First-principles data

Within DFT-PBE, R-phase bismuth ferrite ((0001) in-plane biaxial strain of +3%) is found to have a maximum spin magnetic moment on a single atom of 3.725 μB, an energy relative to the unstrained structure of 18.31 meV atom⁻¹ and an average in-plane stress (tensile positive) of 7.497 GPa. As measured, BiFeO3 (R3c) has an ordered moment of 3.9 μB (for Fe, give or take 0.2, including the spin that spreads onto neighbouring oxygen, at 5 K, by inelastic neutron scattering, on a single crystal).

Ga3Al2N2Sb3 (Cm) was studied in PET-OMat-S (machine-learned potential) (remark: without LO-TO splitting), where its top zone-centre optical mode equals 621 cm⁻¹.